Calculated properties

Q: What does DFT (PBEsol) give for rhombohedral VAlO3 [R32, no. 155] (+1% uniaxial strain along [11-20])?
A: The lattice constant a is 4.917 Å, the lattice constant c is 13.16 Å, the density is 4.522 g/cm³, the mean distance to the nearest neighbour is 1.915 Å, the shortest distance from V to its first shell of neighbours is 1.955 Å and the longest distance from V to its first shell of neighbours is 2.066 Å.

Task: estimate the PET-OMat-S (machine-learned potential) result for PdPt3Ni4Si8 [Pm].
Answer: volume 13.8 Å³/atom

Q: What does DFT (r2SCAN) give for monoclinic Pt3PdGeSi3 [Pm, no. 6] (at 5 GPa)?
A: The volume is 14.9 Å³/atom.

Q: What does DFT (PBE) give for tetragonal AlGa2N2As [I-4m2, no. 119]?
A: The volume is 14.6 Å³/atom.

Task: estimate the RPBE result for tetragonal BaMnSb2 [I4/mmm, no. 139] (remark: not the ground state).
Answer: magnetic moment 0.93 μB/atom

Task: estimate the mBJ result for Cr3FeO6 [R3].
Answer: magnetic moment 0.20 μB/atom

Task: estimate the DFT (PBE) result for Li2TaNbO6 [Amm2] (+1.5% biaxial strain in the (100) plane).
Answer: longest distance from Li to its first shell of neighbours 2.104 Å and strain normal to the (100) plane -0.716 %

Q: What does DFT (PBE) give for 4H-SiC [P63mc] (-1.5% biaxial strain in the (0001) plane)?
A: The energy relative to the unstrained cell is 8.899 meV/atom and the mean in-plane stress, positive in tension is -9.262 GPa.

Q: What does SCAN give for Ti4C3N [R-3m]?
A: The density of states within about 0.2 eV of the Fermi level is 0.192 states/eV per atom.

Task: estimate the DFT (PBE) result for a sheet of MoS2.
Answer: electron affinity 4.30 eV

Task: estimate the DFT (PBE) result for 2H-silver gallate (-3.6% biaxial strain in the (0001) plane).
Answer: lowest optical phonon at the zone centre (negative if imaginary) 32.20 cm⁻¹

Task: estimate the DFT (PBEsol) result for NbMoPt2 [Pm] (+1% biaxial strain in the (001) plane).
Answer: theoretical band gap 0.00 eV

Task: estimate the HSE06@PBE result for trigonal lanthanum lutetium oxide [P3m1, no. 156] (+2% biaxial strain in the (0001) plane, other dimensions held).
Answer: theoretical smallest direct gap 5.985 eV
Experiment gives LaLuO3 (Pnma) an optical gap of 5.6 eV (at an unstated temperature, on a single crystal).

Task: estimate the DFT (PBE) result for tetragonal CaRuO2Te [P4/mmm, no. 123].
Answer: formation energy -0.85 eV/atom

Task: estimate the PBE+D3 result for gold.
Answer: bulk modulus 159 GPa
When Au (Fm-3m) is measured, the bulk modulus is 167 GPa (fcc, ultrasonic).

Task: estimate the MACE-MPA-0 (machine-learned potential) result for rhombohedral GeSe [R3m] (remark: doubtful: it includes the strain energy of another functional's geometry).
Answer: energy relative to the rocksalt structure -0.88 meV/atom

Task: estimate the DFT (r2SCAN) result for a nanosheet of plumbous oxide.
Answer: mean distance to the nearest neighbour 2.219 Å, height between the outermost atoms 2.762 Å and lattice constant a 3.517 Å

Q: What does DFT (PBEsol) give for monoclinic Sc2YAlN4 [Cm, no. 8]?
A: The formation energy is -1.69 eV/atom.

Task: estimate the DFT (PBEsol) result for rhombohedral ScGaO3 [R3c, no. 161].
Answer: density 5.109 g/cm³, mean distance to the nearest neighbour 1.959 Å, lattice constant a 5.165 Å, lattice constant c 13.73 Å and mean distance from the Ga site to its 6 nearest neighbours 2.020 Å

Q: What does r2SCAN+rVV10 give for K2MgFeF6 [C2/m]?
A: The formation energy is -3.10 eV/atom.

Task: estimate the Stillinger-Weber (force field) result for tetragonal ordered Cd0.5Zn0.5S [P-4m2, no. 115] (-1.5% uniaxial strain along [100]) (remark: without LO-TO splitting).
Answer: highest zone-center phonon 454 cm-1

Task: estimate the DFT (PBEsol) result for zinc-blende tin monocarbide.
Answer: shear modulus (Hill average) 87.81 GPa, Young's modulus (Hill average) 216.3 GPa, elastic constant C11 209.3 GPa, elastic constant C12 96.78 GPa and elastic constant C44 118.3 GPa

Q: What does PBE+D3(BJ) give for ZrTiS2Se2 [P3m1] (-3% biaxial strain in the (0001) plane)?
A: The strain normal to the (0001) plane is 1.594 %.

Q: What does DFT (PBEsol) give for trigonal YbMn2Sb2 [P-3m1, no. 164]?
A: The formation energy is -0.24 eV/atom.